Computed values

According to r2SCAN+U, CrCd<sub>15</sub>Cu<sub>32</sub>O<sub>64</sub> [C2] has an atomic volume of 10.6 A^3/atom.

According to HSE, iron monoxide (FeO) [C2/c] has an atomic volume of 10.2 A^3/atom. Measurements on FeO (R-3m) find a volume of 10.05 Å³/atom (10 K, diffraction).

According to DFT-LDA, trinickel boride (Ni<sub>3</sub>B) [Pnma] has an atomic volume of 8.8 A^3/atom. Measurements on Ni3B (Pnma) find a volume of 9.48 Å³/atom (293 K, diffraction).

According to GGA-PBEsol, InSn2Bi [I-42d] has an atomic volume of 36.9 A^3/atom.

According to r2SCAN+rVV10, Pr2InTe [R-3m] has an atomic volume of 32.9 A^3/atom.

According to r2SCAN+rVV10, MgSHI [P6<sub>3</sub>mc] has an atomic volume of 22.7 A^3/atom.

According to rev-vdW-DF2, NbTe<sub>3</sub> [P2<sub>1</sub>/m] has an atomic volume of 27.1 A^3/atom.

According to r2SCAN+rVV10, PbIn<sub>4</sub>Sr<sub>3</sub> [Cmcm] has an atomic volume of 31.0 A^3/atom.

According to r²SCAN, C<sub>6</sub>H<sub>8</sub>N<sub>4</sub> [Pna2<sub>1</sub>] has an atomic volume of 8.6 A^3/atom. In experiments on it, the volume is 8.45 Å³/atom (100 K, diffraction).

According to r2SCAN+rVV10, beta-molybdenum monoboride [Cmcm] has an atomic volume of 10.2 A^3/atom. Experiment gives MoB (I41/amd) a volume of 10.23 Å³/atom (diffraction).

According to r²SCAN, Cs2PtAs2 [Cmcm] has an atomic volume of 34.5 A^3/atom.

At the r2SCAN+rVV10 level, Ba2Cu2HfSe5 [C2/m] shows an atomic volume of 24.6 A^3/atom.